Calculated properties

Formula	Space group	Case	Functional	Remark	Result	experimental value
Zr3Co8In	P3m1	ferromagnetic	HSE06	doubtful: it includes the strain energy of another functional's geometry	enthalpy of formation -0.23 eV/atom	-
r-BN	R3m	+4.5% shear strain between [1-100] and [11-20]	HSE06	-	theoretical band gap 5.17 eV	unstrained BN (3-layer polytype, R3m): optical gap 5.95 eV (8 K, micro-photoluminescence)
Pb4ZnSeTe4	R3m	-	r2SCAN	-	enthalpy of formation -0.38 eV/atom	-
ordered W0.375Mo0.625	Imm2	-	PET-OMAD-S (machine-learned potential)	-	average volume per atom 15.5 Å³/atom	-
YPo	P6_3/mmc	-	PBEsol	-	bulk modulus 58 GPa	-
Pd4CuIn5	P3m1	+1% equibiaxial strain in (0001)	r2SCAN	-	theoretical band gap 0.00 eV	-
CdZn7O8	P3m1	-	MACE-MPA-0 (machine-learned potential)	-	average volume per atom 12.9 Å³/atom	-
TiMoSe4	Cmm2	-	rev-vdW-DF2	-	enthalpy of formation -0.79 eV/atom	-
CdSe	P4_2/mnm	+1.5% equibiaxial strain in (100)	PET-OMat-S (machine-learned potential)	-	E(ε) − E(0) 2.133 meV per atom; average in-plane stress (tensile positive) 0.738 GPa	-
palmierite-type Sr3V2O8	-	+3% equibiaxial strain in (0001)	r2SCAN-L	-	electron effective mass 2.21 m0	-
Au2SnBi	Pmmn	-	rMS-RPBEl	doubtful: it includes the strain energy of another functional's geometry	E − E(Cm) -3.36 meV per atom	-
NiNbGe2	P4/nmm	antiferromagnetic order between adjacent (110) planes	PBEsol	-	maximum atom-resolved spin moment 0.001 Bohr magnetons; E − E(FM start) 5.32 meV per Ni atom	-
CrPt4AuP	P4/mmm	on the lattice of CrPt4CoP	BEEF-vdW	-	near-Fermi-level density of states (DOS, window half-width ≈ 0.2 eV) 0.669 states/eV per atom; degree of spin polarisation around EF 65.66 %; maximum atom-resolved spin moment 3.388 Bohr magnetons	-
MnNiSn4	P4/mmm	-	r2SCAN	not the ground state	net magnetic moment μ 0.62 μB/atom	-
Cs2LaRuO6	Fm-3m	-	WC	-	enthalpy of formation -1.78 eV/atom	-
IrCo4Ni3	P3m1	-	vdW-DF	-	near-Fermi-level density of states (DOS, window half-width ≈ 0.2 eV) 1.249 states/eV per atom; degree of spin polarisation around EF -51.28 %; maximum atom-resolved spin moment 1.654 Bohr magnetons	-
CV2	P-3m1	-	SevenNet-0 (machine-learned potential)	-	bulk modulus 212 GPa	-
CrRu2Rh6	C2/m	+1.2% equibiaxial strain in (001)	r2SCAN	-	unit cell dimension a 14.09 angstrom; lattice constant b 2.715 angstrom; c 6.622 angstrom; ρ 11.77 g/cm3; mean nearest-neighbour distance 2.605 angstrom; shortest bond length from Rh to its first coordination sphere 2.581 angstrom	-
FeRuPtAu5	Pmm2	-	r2SCAN	-	enthalpy of formation 0.15 eV/atom	-
NaLiRu2Se6	C2	-	MACE-MPA-0 (machine-learned potential)	-	enthalpy of formation -0.40 eV/atom	-
Sb6TeO12	R-3	-	PBEsol	doubtful	hole eff. mass (directional harmonic avg.) 1.643 m0	-
Zr4TaN4	I4/m	+2% equibiaxial strain in (001)	r2SCAN	-	unit cell dimension a 7.232 angstrom; c 4.596 angstrom; ρ 8.316 g/cm3; mean nearest-neighbour distance 2.256 angstrom; shortest bond length from Ta to its first coordination sphere 2.248 angstrom; longest Ta bond length in the first coordination shell 2.248 angstrom	-
Ce2AsCl2I	P4mm	-	HSE06	-	net magnetic moment μ 0.32 μB/atom	-
Ta4Si3P	R-3m	-	HSE06	-	theoretical band gap 0.00 eV	-
BaMg2AgSi	I4mm	+1% equibiaxial strain in (001)	r2SCAN	-	average volume per atom 25.4 Å³/atom	-
Ta5Si3	I4/mcm	keeping the Pu5Si3 lattice	LDA (VWN)	-	near-Fermi-level density of states (DOS, window half-width ≈ 0.4 eV) 0.663 states/eV per atom	-
Fe7Sn	I4/mmm	-	HSE06	-	near-Fermi-level density of states (DOS, window half-width ≈ 0.2 eV) 0.387 states/eV per atom; degree of spin polarisation around EF -41.39 %; maximum atom-resolved spin moment 2.947 Bohr magnetons	-
Mn4Fe2GeSi	P-4m2	-3.6% equibiaxial strain in (001)	TM	doubtful	theoretical band gap 0.00 eV	-
Sr4Zn3Si	Pmm2	-	PBEsol	-	enthalpy of formation -0.23 eV/atom	-
Ag2CrSe2F	Pmmn	ferromagnetic	PBEsol	-	enthalpy of formation -0.49 eV/atom	-
YNi4Si6	I-42m	-	HSE06	doubtful: it includes the strain energy of another functional's geometry	enthalpy of formation -0.46 eV/atom	-
Fe2Cu4InGa	P4/mmm	keeping the Fe2Rh4InGa lattice	r2SCAN	-	net magnetic moment μ 0.78 μB/atom	-